Simulation summary

Compound	Space group	System	Theory	Remark	Result	measured
Ga2AlAs3	Cm	Bi substituting for As (next to 1 Al and 3 Ga), under -1% of biaxial strain in the (001) plane, 1 in 15	r2SCAN	doubtful: it includes the strain energy of another functional's geometry	substitution energy 1.5 eV	-
ordered Ga0.75Al0.25P0.25Sb0.75	Cm, No. 8	-	PET-OMat-S (machine-learned potential)	-	formation energy per atom -0.2 eV per atom	-
KRbAgAlF6	F-43m, No. 216	neutral K vacancy, 40-atom host supercell, chemical potentials taken from the elemental phases	PBEsol	-	ΔE_f 4.6 eV	-
Al6SbP2As3	P31m	(10-10) surface, 12.0 Å film	PBEsol	-	conduction band minimum below the vacuum level 3.9 eV	-
TaV3	Fm-3m, No. 225	-	PBE	-	density of states within about 0.4 eV of the Fermi energy 1.547 states/eV per atom	-
FeW	Pm-3m, No. 221	-	PBEsol	-	density of states within about 0.4 eV of the Fermi energy 0.970 states/eV per atom; spin polarisation of the electronic states near the Fermi level 42.82 %; maximum spin magnetic moment on a single atom 1.689 μB; direction-averaged ω_p 5.800 eV; ρ_0λ averaged over transport directions 6.459 10⁻¹⁶ Ω m²; alloy formation energy referenced to the Im-3m phases of tungsten and iron 168.0 meV atom⁻¹	-
aluminum thiophosphate (AlPS4)	I-4, No. 82	(100)-oriented surface, d_slab = 11.1 Å	HSEsol	-	conduction band minimum below the vacuum level 4.2 eV	-
Li4BaSe2I2	P4/mmm, No. 123	Bi replacing Se, site fraction 1/8	PBEsol	-	total spin moment per cell 1 μB; maximum spin magnetic moment on a single atom 0.823 μB	-
Sc5AlN6	C2/m	-	PBE	-	lowest ω_opt(Γ) (< 0 if imaginary) 161.5 cm⁻¹	-
ordered Sn0.5Ge0.5(100) slab	Fmmm, No. 69	d_slab = 8.2 Å	MS2	doubtful: it includes the strain energy of another functional's geometry	surface energy γ 0.6 J m-2	-
ordered Ge0.1Si0.9	Cm, No. 8	-	HSE06@PBE	-	theoretical bandgap energy 1.1 eV	-
RbSbO3	Pm-3m, No. 221	-	PBEsol	-	maximum zone-centre phonon frequency ω_max of the modelled cell 739.8 cm⁻¹	-
Mg2CdO3	P-3m1, No. 164	-	PBE0	-	theoretical bandgap energy 4.1 eV	-
Ga2AlN3	Cm, No. 8	C replacing N (site 3 of 6), site fraction 1/18	PBEsol	doubtful: the moment doesn't fit the electron count, so bands are partly filled on this k-mesh	total spin moment per cell 0.651 μB; maximum spin magnetic moment on a single atom 0.090 μB	-
ordered Cd0.25Zn0.75O	P3m1, No. 156	neutral Zn self-interstitial, 32-atom host supercell, chemical potentials taken from the elemental phases	PBE+D4	doubtful: it includes the strain energy of another functional's geometry	ΔE_f 1.8 eV	-
kotulskite (PdTe)	P63/mmc	neutral Pd interstitial, 32-atom cell	PBEsol	-	density of states within about 0.4 eV of the Fermi energy 0.506 states/eV per atom	-
SrScB4C4	P4/m	W substituting for Sc, 1 in 4	PBEsol	-	density of states within about 0.4 eV of the Fermi energy 0.071 states/eV per atom	-
skippenite (Bi2Se2Te)	R-3m, No. 166	2D slab, 3L	PBE+D3(BJ)	-	theoretical E_g (direct) 0.643 eV	bulk Bi2Se2Te (alloy, R-3m): band gap = 0.25 eV (ARPES at 10-80 K)
iron (Fe)	I4/mmm, No. 139	neutral Fe self-interstitial, referenced to the elemental phases, 32 atoms per supercell, biaxial ε_∥ = -1% in (001)	SevenNet-l3i5 (machine-learned potential)	-	ΔE_f 3.2 eV	-
ordered TiGe0.5Si1.5(001) slab	P2/c, No. 13	d_slab = 8.6 Å	PBE	-	density of states within about 0.2 eV of the Fermi energy 0.673 states/eV per atom	-
hafnium oxide (HfO2)	P4_2/nmc, No. 137	(100)-oriented surface, d_slab = 7.2 Å	optB88-vdW	-	conduction band minimum below the vacuum level 2.4 eV	HfO2 (phase not stated): electron affinity = 2.5 eV
In2GaSe3	Cm, No. 8	2D slab, 2L	HSE06@PBE	-	theoretical E_g (direct) 1.796 eV	-
Hf3Ti3Cr2N8	Immm	-	SCAN	doubtful: it includes the strain energy of another functional's geometry	enthalpy of mixing ΔH_mix from the P4/mmm end members Ti3CrN4 and Hf3CrN4 -56.23 meV atom⁻¹	-
Ru2PtNi(010) slab	Cm, No. 8	d_slab = 5.3 Å	LDA	-	WF 5.1 eV	-
FeCoNi2B2	Fmm2, No. 42	-	PBE	-	atomic volume 9 Å³ per atom	-
NiAgCu2	I-4m2, No. 119	-	r²SCAN+rVV10	doubtful: it includes the strain energy of another functional's geometry	formation energy per atom 0.2 eV per atom	-
indium phosphide (InP)	-	(110)-oriented surface, d_slab = 16.6 Å	PBEsol	-	surface energy γ 0.7 J m-2	surface energy = 0.86 J/m² ((110) face, fracture surface energy)
ordered Hf0.5Ti0.5Ge(010) slab	Amm2, No. 38	d_slab = 7.5 Å	PBEsol	-	WF 3.7 eV	-
Ta3Sb	Pm-3n	-	PBE	-	atomic volume 19 Å³ per atom	volume = 18.24 Å³/atom (diffraction)
ordered Sn0.5Si0.5O2(010) slab	P2_12_12, No. 18	d_slab = 9.8 Å	SevenNet-0 (machine-learned potential)	-	surface energy γ 0.7 J m-2	-
AlVC2	P6_3mc, No. 186	neutral C vacancy (next to 3 Al and 1 V), simulation box of 32 atoms	optB88-vdW	-	theoretical width of the largest electronic gap close to E_F 0.308 eV; theoretical energy of the lowest unoccupied state relative to the highest occupied state 0.000 eV	-
calcium fluoride (CaF2)	Fm-3m, No. 225	La replacing Ca, site fraction 1/8	revPBE	doubtful	total spin moment per cell 0.926 μB; maximum spin magnetic moment on a single atom 0.267 μB	-